## tetragonal Ca2CuSbO4 in P4/mmm, No. 123
MACE-MPA-0 (machine-learned potential) results
lowest ω_opt(Γ) (< 0 if imaginary): -150.1 cm⁻¹

## tetragonal Tm5NiBi9 in P4/n, No. 85
DFT (PBE) results
cell volume per atom: 28.7 Å³/atom

## trigonal In3GaTeSe3 in P3m1, No. 156, under uniaxial strain of -1% in the [11-20] direction
MACE-MPA-0+D3(BJ) (machine-learned potential) results
cell volume per atom: 29.8 Å³/atom

## trigonal Ge3C in P3m1, No. 156
DFT (PBE) results
remark: doubtful
average v_F: 4.554 10⁵ m/s

## trigonal SnGeSi4 in P3m1, No. 156
r2SCAN meta-GGA results
E_form: 0.11 eV/atom

## Cs2AgInCl6 double perovskite in Fm-3m, No. 225, biaxially strained by +1.5% in the (001) plane
PET-OMAD-S (machine-learned potential) results
strain energy per atom: 1.840 meV atom⁻¹
mean biaxial stress (tension positive): 0.660 GPa

## HgZnTe2 in R3m
r2SCAN meta-GGA results
cell volume per atom: 32.0 Å³/atom

## monoclinic In3GaSe4 in Cm, No. 8, under uniaxial strain of +1.2% in the [010] direction
PBE+D3(BJ) results
strain energy per atom: 0.723 meV atom⁻¹
applied uniaxial stress (σ > 0 for tension): 0.681 GPa

## rhombohedral GeSi4C5 in R3m, No. 160
GFN1-xTB (tight binding) results
conduction-band effective mass: 0.64 m₀

## Pd in Fm-3m
r2SCAN meta-GGA results
mean nearest-neighbour distance: 2.767 Å
unit cell dimension a: 3.913 Å
⟨d_NN⟩ (Pd site, 12-fold coordination): 2.767 Å
experimental value: a = 3.89 Å (fcc, 298 K)

## Sb4Se3Te3, nanosheet, both in-plane lattice constants changed by +1.5%
HSE06@PBE results
calculated band gap: 0.96 eV

## Heusler MnCo2Sb in Fm-3m
DFT-LDA results
average v_F: 2.661 10⁵ m/s
maximum local spin moment: 3.314 Bohr magnetons

## trigonal GaAl2PAs2 in P3m1, No. 156
GFN1-xTB (tight binding) results
cell volume per atom: 22.1 Å³/atom

## Sb in Pm-3m
CHGNet 0.3.0 (machine-learned potential) results
highest zone-center phonon frequency of the computed cell: 56.29 cm⁻¹

## TiVCu3Pb3 in P4mm
DFT (PBE) results
net spin moment: 0.31 μB/atom

## trigonal InBN2 in P3m1, No. 156
DFT (PBE) results
E_form: 0.19 eV/atom

## trigonal Fe2PdCu in P3m1, No. 156
PET-OMat-S (machine-learned potential) results
cell volume per atom: 12.9 Å³/atom

## HfTiV2O8 in P2
DFT (PBEsol) results
cell volume per atom: 11.6 Å³/atom

## LuBi2O4Cl in P4/mmm, -1.5% biaxial strain in the (001) plane, other dimensions held
DFT (PBE) results
mean nearest-neighbour distance: 2.380 Å
shortest Lu–neighbor distance in the first coordination shell: 2.325 Å
largest Lu–ligand distance in the first coordination shell: 2.325 Å

## monoclinic SnGeS2 in Cm, No. 8
PET-OMat-S (machine-learned potential) results
bulk modulus B_0: 34 GPa

## demicheleite-(I) (BiSI), +3% [010] uniaxial strain, lateral dimensions fixed
PBE+D3(BJ) results
mean nearest-neighbour distance: 2.817 Å
shortest I–neighbor distance in the first coordination shell: 3.228 Å
largest I–ligand distance in the first coordination shell: 3.228 Å

## hexagonal close-packed Mg, under uniaxial strain of +1.5% in the [11-20] direction
DFT (PBEsol) results
unit cell dimension a: 3.158 Å
unit cell dimension c: 5.130 Å
mass density: 1.796 g cm⁻³
mean nearest-neighbour distance: 3.152 Å
shortest Mg–neighbor distance in the first coordination shell: 3.152 Å
largest Mg–ligand distance in the first coordination shell: 3.228 Å
experimental value: unstrained Mg (P63/mmc): density 1.74 g/cm³ (cast); unstrained Mg (hcp, P63/mmc): a = 3.209, c = 5.211 Å (298 K)

## rhombohedral HfZrO4 in R-3m, No. 166
DFT (PBEsol) results
unit cell dimension a: 3.566 Å
unit cell dimension c: 34.95 Å
mass density: 8.638 g cm⁻³
mean nearest-neighbour distance: 2.175 Å
minimum pair distance r_min around Zr sites: 2.188 Å

## rhombohedral CoCu2Al2 in R3m, No. 160, biaxially strained by +2% in the (0001) plane
EAM (force field) results
strain energy per atom: 4.801 meV atom⁻¹
mean biaxial stress (tension positive): 2.801 GPa

## hexagonal SrHg2 in P6/mmm, No. 191
DFT-LDA results
remark: doubtful: the pseudopotential, basis or grid may have caused an error
Hill shear modulus: 28.52 GPa
Hill-averaged Young's modulus: 74.69 GPa
elastic constant C11: 160.5 GPa
elastic constant C12: 88.38 GPa
elastic constant C13: 42.68 GPa
elastic constant C33: 51.38 GPa

## Mg2Cd4Se3Te3 in P3m1, -1.6% uniaxial strain along [11-20]
DFT (PBEsol) results
conduction-band effective mass: 0.09 m₀

## MgSiO3 in R3m
rev-vdW-DF2 results
mass density: 2.972 g cm⁻³
mean nearest-neighbour distance: 1.845 Å
unit cell dimension a: 2.964 Å
unit cell dimension c: 22.11 Å
⟨d_NN⟩ (Si site, 6-fold coordination): 1.906 Å
experimental value: MgSiO3 (enstatite, Pbca): density 3.19 g/cm³ (initial density before shock)

## CdTe, +1% [111] uniaxial strain, lateral dimensions fixed
DFT (PBEsol) results
remark: without LO-TO splitting
highest-frequency Γ mode without LO–TO splitting: 139 cm⁻¹
experimental value: unstrained CdTe (F-43m): highest zone-centre phonon 141 cm⁻¹ (Raman scattering)

## hexagonal TaVCo6 in P-6m2, No. 187
SevenNet-l3i5 (machine-learned potential) results
E_form: -0.22 eV/atom

## tetragonal BaCaTi2O6 in P4/mmm, No. 123, +1% [110] uniaxial strain, lateral dimensions fixed
PET-OMAD-S (machine-learned potential) results
strain energy per atom: 1.195 meV atom⁻¹
applied uniaxial stress (σ > 0 for tension): 3.163 GPa

## 4H-SiC, shear strain of +3.6% between the [11-20] and [1-100] directions
DFT (PBEsol) results
mean nearest-neighbour distance: 1.875 Å
shortest C–neighbor distance in the first coordination shell: 1.874 Å
largest C–ligand distance in the first coordination shell: 1.899 Å

## tetragonal Cu2CdHfO4 in P4mm, No. 99
rVV10 results
mass density: 7.824 g cm⁻³
mean nearest-neighbour distance: 2.120 Å
unit cell dimension a: 3.975 Å
unit cell dimension c: 6.476 Å
⟨d_NN⟩ (Hf site, 4-fold coordination): 2.064 Å